First-principles data

hafnium ruthenium bismuth arsenide (Hf<sub>3</sub>Ru<sub>3</sub>BiAs<sub>2</sub>) (P3) | MACE-MPA-0 (machine-learned potential) | frequency of the lowest Γ-point optical mode (negative values denote imaginary frequencies) 38.72 1/cm
titanium nitride (TiN), under 3 GPa pressure | PBE | volume 10 Å³ per atom; vs experiment: TiN (Fm-3m) at ambient pressure: volume 9.49 Å³/atom (diffraction)
ε-ZrH<sub>2</sub> (I4/mmm), under 8 GPa pressure | r²SCAN | volume 9 Å³ per atom; vs experiment: ZrH2 (I4/mmm) at ambient pressure: volume 9.09 Å³/atom (diffraction)
CdIn2Se4 (Fmm2) | PBE | volume 30 Å³ per atom
W<sub>2</sub>Mo<sub>2</sub>Se<sub>5</sub>Te<sub>3</sub> (P3m1) | PBE+D3(BJ) (remark: doubtful: the gap is so narrow that the bands may be inverted) | hole effective mass m<sub>h</sub>* harmonically averaged over directions 1.040 m_e
ordered Zr<sub>0.25</sub>Ti<sub>0.75</sub>Si (Pm), +1.5% equibiaxial strain in (001) | LDA | mean density of states in a window of roughly ±0.2 eV centred on E<sub>F</sub> 0.311 states/eV per atom
Mo6PtSi (Pm-3) | r²SCAN (remark: doubtful) | mean density of states in a window of roughly ±0.2 eV centred on E<sub>F</sub> 0.401 states/eV per atom
hafnium zirconium titanium selenide (Hf<sub>2</sub>Zr<sub>2</sub>TiSe<sub>10</sub>) (R-3m) | PBEsol | volume 21 Å³ per atom
copper tin sulfide (Cu<sub>2</sub>SnS<sub>3</sub>) (Cm), ordered Cm structure | HSE06 | theoretical VBM–CBM gap 0.0 eV
vanadium tungsten nitride (VWN<sub>2</sub>) (Pmm2) | PBE | mean density of states in a window of roughly ±0.2 eV centred on E<sub>F</sub> 0.448 states/eV per atom | average Fermi velocity 4.071 10⁵ m/s
TiSiO4 (Cmmm), +0.5% biaxial strain in the (001) plane | HSE06 | theoretical direct gap E<sub>g</sub>,dir 2.662 eV
copper selenide (CuSe) (F-43m) | r²SCAN | volume 20 Å³ per atom; vs experiment: CuSe (P63/mmc): volume 19.31 Å³/atom (diffraction)
cesium aluminum oxide (CsAlO<sub>2</sub>) (Fd-3m) | LAK | compression modulus 105 GPa
Ni-Al compound NiAl (P2<sub>1</sub>3), at the lattice parameters of PtAl | EAM (force field) | frequency of the lowest Γ-point optical mode (negative values denote imaginary frequencies) 47.16 1/cm
SiTiN (Pmn2<sub>1</sub>) | LAK | total magnetic moment per atom 0.3 μ_B/atom
kieserite-type MgH2SeO5 (C2/c), -1.5% uniaxial strain along [010] | HSE06@PBE | theoretical direct gap E<sub>g</sub>,dir 5.444 eV